2H β-gallium monoselenide, two-dimensional structure, 4 layers thick by LDA → theoretical smallest direct gap 0.961 eV; vs experiment: bulk GaSe (P63/mmc): smallest direct gap = 1.97 eV (powder, diffuse reflectance)
WSSe [P3m1], two-dimensional structure, 3 layers thick by PBEsol → theoretical smallest direct gap 1.172 eV; vs experiment: WSSe (alloy, P63/mmc): optical gap = 1.77 eV (1 layer, micro-photoluminescence peak)
AgBiPI [R3m] by r2SCAN → theoretical smallest direct gap 1.277 eV
orthorhombic-I HfO2 [Pbca], (001) surface, 15.1 Å film by PBE → theoretical smallest direct gap 3.482 eV; vs experiment: bulk HfO2 (phase not stated): smallest direct gap = 5.9 eV
α-quartz GeO2 [P3221], (0001) surface, 5.7 Å film by r2SCAN → theoretical smallest direct gap 2.688 eV; vs experiment: bulk GeO2 (hexagonal, quartz type, P3121): band gap = 6.6 eV
boron nitride [P$\bar{6}$m2], two-dimensional structure, 3 layers thick by GLLB-SC → theoretical smallest direct gap 7.678 eV; vs experiment: BN (hexagonal (layered), P63/mmc): smallest direct gap = 6.42 eV (film, 300 K, photocurrent excitation spectroscopy)
germanium(II) telluride, film, in (11$\bar{2}$0) orientation,, thickness ≈ 13 Å, Pb substituted for the outermost Ge by SCAN → theoretical smallest direct gap 0.497 eV
diphosphorus triselenide [P2$_1$/c], two-dimensional structure, 3 layers thick by LDA → theoretical smallest direct gap 1.629 eV
LiAgCl$_2$(1 1 0) surface [P4/mmm], thickness t = 8.0 Å by HSE06@PBE → theoretical smallest direct gap 4.824 eV
In$_6$Se$_3$Te$_2$S [Cm], two-dimensional structure, 2 layers thick by HSE06@PBE → theoretical smallest direct gap 1.623 eV
yttrium orthotantalate(1 0 0) surface [P2$_1$], thickness t = 10.2 Å by PBEsol → theoretical smallest direct gap 3.013 eV; vs experiment: bulk YTaO4 (C2/c): optical gap = 5.0 eV (single crystal, absorption edge from Tauc plots of polarized transmittance)
aluminum trihydride(1 0 0) surface [Pnnm], thickness t = 8.1 Å by LDA → theoretical smallest direct gap 2.708 eV; vs experiment: bulk AlH3 (R-3c): optical gap = 3.72 eV (powder, UV-vis diffuse reflectance absorption edge)
rhombohedral dibismuth triselenide [R$\bar{3}$m] by PBEsol (remark: doubtful: the gap is so narrow that the bands may be crossed or inverted) → theoretical smallest direct gap 0.085 eV; vs experiment: band gap = 0.28 eV (tetradymite type)
HfSSe [P3m1] by LDA → theoretical smallest direct gap 1.403 eV
ScGaN$_2$(11$\bar{2}$0) surface [P3m1], thickness t = 6.7 Å by PBEsol → theoretical smallest direct gap 2.069 eV
Ge$_2$N$_2$O(0 1 0) surface [Cmc2$_1$], thickness t = 8.7 Å by PBE0@PBE → theoretical smallest direct gap 3.695 eV
calcium metavanadate(1 1 0) surface [C2/m], thickness t = 6.9 Å by PBE → theoretical smallest direct gap 2.871 eV
MoSeTe [P-3m1], sheet, 3 layers by HSE06@PBE → theoretical smallest direct gap 1.795 eV
Sr2MgWO6 [I4/m], (100) surface, 5.6 Å film by LDA → theoretical smallest direct gap 2.612 eV; vs experiment: bulk Sr2MgWO6 (I4/m): optical gap = 3.6 eV (onset of absorption, approximate)
K2ClI [R-3m], (11-20) surface, 4.5 Å film by HSE06@PBE → theoretical smallest direct gap 4.885 eV
3C-aluminium nitride(1 1 0) surface, thickness t = 6.2 Å by HSE06@PBE → theoretical smallest direct gap 3.986 eV; vs experiment: AlN (F-43m): smallest direct gap = 5.93 eV (film, spectroscopic ellipsometry)
Mo$_2$S$_3$Se [Pm] by HSE06@PBE → theoretical smallest direct gap 1.999 eV
Ga2SeS [P63mc], sheet, 3 layers by HSE06@PBE → theoretical smallest direct gap 2.314 eV
zincblende cadmium(II) telluride by PBEsol+D3(BJ) → theoretical smallest direct gap 0.598 eV; vs experiment: band gap = 1.44 eV (cubic, direct)